formula  symmetry  case  measured  method  result
ZrNb₂CN₂  I4/mmm  biaxially strained by +3% in the (110) plane  -  DFT (PBEsol)  electronic density of states near the Fermi level (within about 0.2 eV) 0.427 states/eV per atom; total energy per atom referenced to zero strain 38.85 meV atom⁻¹; average in-plane stress (tensile positive) 17.18 GPa
Ga₂AlP₂As  P3m1  biaxially strained by -2.4% in the (0001) plane  -  DFT (PBE)  (0001) out-of-plane strain 1.112 %
TiC  Fm-3m  on the lattice of VC  -  optB86b-vdW  electronic density of states near the Fermi level (within about 0.2 eV) 0.136 states/eV per atom
wurtzite AlAs  P6₃mc  -  AlAs (F-43m): volume 22.67 Å³/atom (diffraction)  CHGNet 0.3.0 (machine-learned potential)  cell volume per atom 23.6 Å3/atom
TiCrCSi  R3m  -  -  PET-OMat-S (machine-learned potential)  cell volume per atom 11.9 Å3/atom
HfSnS₄  Cmmm  -  -  optB88-vdW  electronic density of states near the Fermi level (within about 0.2 eV) 0.074 states/eV per atom
α-PbO2-type GeO₂  -  -  GeO2 (P42/mnm): volume 9.22 Å³/atom (diffraction)  DFT (PBEsol)  cell volume per atom 9.2 Å3/atom
wurtzite ZnSe  P63mc  -  -  DFT (PBE)  lowest Γ-point phonon frequency excluding acoustic modes (imaginary reported as negative) 50.91 cm-1